DFT results

MnLaNP in P4/nmm (spins ferromagnetic) was studied in r²SCAN (remark: doubtful), where its volume equals 15 Å³/atom.

ordered MnSi₀.₅Ge₀.₅ in P2₁ (+1.6% biaxial strain in the (001) plane) was studied in PET-OMat-S (machine-learned potential), where its volume equals 13 Å³/atom.

Within r2SCAN+rVV10, PtZn7Cd in Fmm2 is found to have a volume of 15 Å³/atom.

Al₂CuNiRh in P3m1 (at 3 GPa) was studied in GGA-PBEsol, where its volume equals 14 Å³/atom.

AgPdAu₂ in Fm3̄m was studied in PET-OMat-S (machine-learned potential), where its volume equals 17 Å³/atom.

Within r2SCAN+D3(BJ), In4Ga2Se5S in P3m1 (-2.4% uniaxial strain along [1-100]) is found to have a volume of 27 Å³/atom.

Within GGA-PBEsol, BiCrO3 in R3c (remark: not the ground state) is found to have a volume of 12 Å³/atom. In the lab, BiCrO3 (C2/c) shows a volume of 11.78 Å³/atom (7 K, diffraction).

RbCaLuF6 in P-6 was studied in GGA-PBEsol, where its volume equals 13 Å³/atom.

Within r2SCAN+rVV10, MnSeSN₃Cl₂ in P1̄ is found to have a volume of 19 Å³/atom.

hcp magnesium in P6₃/mmc was studied in GGA-PBEsol, where its volume equals 22 Å³/atom. As measured, Mg (P63/mmc) has a volume of 23.24 Å³/atom (diffraction).

Al₉NiRu₂Ta₄ in P4mm was studied in PET-OMat-S (machine-learned potential), where its volume equals 15 Å³/atom.

Within MEAM (force field), Ni₇Co₂Fe₃ in C2 (-2% biaxial strain in the (001) plane) is found to have a volume of 11 Å³/atom.

Within LDA, SrPbF₆ (strontium hexafluoroplumbate) in R3̄ is found to have a volume of 13 Å³/atom. In experiments on SrPbF6 (P42/mmc), the volume is 15.20 Å³/atom (diffraction).

Ag₃NiCo₂ in P3m1 (+2% biaxial strain in the (0001) plane) was studied in GGA-PBEsol, where its volume equals 14 Å³/atom.

Ni₈N in Fm3̄m (+1% uniaxial strain along [001]) was studied in MACE-MPA-0 (machine-learned potential), where its volume equals 10 Å³/atom.

FeCuSr₂O₃Se in P4/nmm was studied in r²SCAN, where its volume equals 16 Å³/atom.

WMnBaO₆ in P312 was studied in BEEF-vdW, where its volume equals 15 Å³/atom.

Within EAM (force field), Au₃Cu₃Pt₂ in Pm (Pm order with 43% unlike pairs) is found to have a volume of 15 Å³/atom.

Within r²SCAN, ordered Hf₀.₅Zr₀.₅Co₂ in F4̄3m is found to have a volume of 13 Å³/atom.

Within HSE, LiCa2AgCl6 in R3 is found to have a volume of 25 Å³/atom.

Within PET-OMat-S (machine-learned potential), GaNi₅P in P4/mmm is found to have a volume of 12 Å³/atom.

Within GGA-PBEsol, Pt7Al in Fm-3m is found to have a volume of 15 Å³/atom.

Within MACE-MPA-0 (machine-learned potential), MoP₂ (molybdenum diphosphide) in Cmc2₁ is found to have a volume of 14 Å³/atom.

Within r2SCAN+rVV10, Mo₂AgAlO₈ in P3̄m1 is found to have a volume of 14 Å³/atom.